Computed values

At the mBJ level, Pb2HfSnO6 [I4mm, No. 107] shows a theoretical bandgap energy of 3.5 eV.
In the lab, GaAlO3 (alloy, R-3c) shows a band gap of 6.45 eV (film, XPS energy-loss onset). At the HSE06 level, GaAlO3 [R3c, No. 161] (uniaxial strain ∥ [1-100]: +0.5%) shows a theoretical bandgap energy of 5.8 eV.
At the HSE06@PBE level, MgSnAs2 [I-42d, No. 122] (in the MgGeAs2 lattice) shows a theoretical bandgap energy of 1.6 eV.
Measurements on unstrained SnO2 (P42/mnm) find a band gap of 3.3 eV (powder, diffuse-reflectance absorption edge). At the LDA (VWN) level, stannic oxide [P63mc, No. 186] (+1.5% (0001) biaxial strain) shows a theoretical bandgap energy of 1.2 eV.
At the PBEsol level, Sn3Sb4 [I-43d, No. 220] (P = 20 GPa) shows a theoretical bandgap energy of 0.0 eV.
At the TPSS level, AlCNi3 [Pm-3m, No. 221] shows a theoretical bandgap energy of 0.0 eV.
According to HSE06@PBE, SnC [P63mc] (+4.5% shear strain between [1-100] and [11-20]) has a theoretical bandgap energy of 1.4 eV.
Experimentally, unstrained As2Te3 (C2/m) has a band gap of 1.0 eV (298 K). At the PBE+D3(BJ) level, arsenic tritelluride [C2/m, No. 12] (uniaxial strain ∥ [100]: -0.8%) (remark: doubtful: the gap is so narrow that the bands may be crossed or inverted) shows a theoretical bandgap energy of 0.1 eV.
As measured, unstrained LiGaTe2 (chalcopyrite, I-42d) has a band gap of 2.31 eV. At the PW91 level, lithium gallium telluride [R-3m, No. 166] (in the InGaTe2 lattice) shows a theoretical bandgap energy of 0.0 eV.
According to GW (G₀W₀@PBE), double perovskite Ba2ScNbO6 has a theoretical bandgap energy of 4.1 eV.
According to PBE0, Na2CsScF6 [I4/m, No. 87] has a theoretical bandgap energy of 7.8 eV.
According to PW91, NaLiNb2Se6 [R32, No. 155] (P = 1.5 GPa) has a theoretical bandgap energy of 0.0 eV.
As measured, TiO2 (P42/mnm) has a band gap of 3.0 eV (rutile). According to WC, rutile titania has a theoretical bandgap energy of 1.9 eV.
At the PBE0@PBE level, Zn3SeTe2 [P63mc] shows a theoretical bandgap energy of 2.0 eV.
According to TPSS, Sn4Ge9Si3 [Cm, No. 8] (-2% (100) biaxial strain) has a theoretical bandgap energy of 0.0 eV.
At the PBE level, V2MoN3 [Immm, No. 71] (in the Ti2MoN3 lattice) shows a theoretical bandgap energy of 0.0 eV.